## RhRuAl₂ (space group Fm3̄m, No. 225)
DFT (r2SCAN) results
cell volume per atom: 13 Å3/atom

## KTlAg4Nb2S8 (space group Pm)
DFT (r2SCAN) results
remark: doubtful: it relaxed to a cell whose proportions differ from the given one's by over 8%
cell volume per atom: 28 Å3/atom

## CuSiAsTe (space group R3m, No. 160)
hybrid DFT (HSE06) results
cell volume per atom: 23 Å3/atom

## Ga3PAsSb (space group C2221)
PBE0+SOC results
cell volume per atom: 24 Å3/atom

## Al₆Si₅ (space group R3̄c, No. 167)
MACE-MPA-0 (machine-learned potential) results
cell volume per atom: 19 Å3/atom

## Ca2HgPb (space group Fm-3m)
hybrid DFT (HSE06) results
cell volume per atom: 29 Å3/atom

## Li₂RuGa₃ (space group R3̄m, No. 166)
SOGGA results
cell volume per atom: 16 Å3/atom

## YScCd (space group I4mm)
HSEsol results
cell volume per atom: 25 Å3/atom

## InTe (space group Fm-3m), -1% uniaxial strain along [111]
DFT (PBEsol) results
cell volume per atom: 29 Å3/atom
experimental value: unstrained InTe (Fm-3m): volume 29.22 Å³/atom (diffraction)

## CoNi₅ (space group P6̄m2, No. 187)
hybrid DFT (HSE06) results
cell volume per atom: 11 Å3/atom

## HfCu₃S₄ (space group I4̄2m, No. 121)
vdW-DF3-opt2 results
cell volume per atom: 19 Å3/atom

## Hf₂GaN (space group P6₃/mmc, No. 194)
MACE-MPA-0 (machine-learned potential) results
cell volume per atom: 15 Å3/atom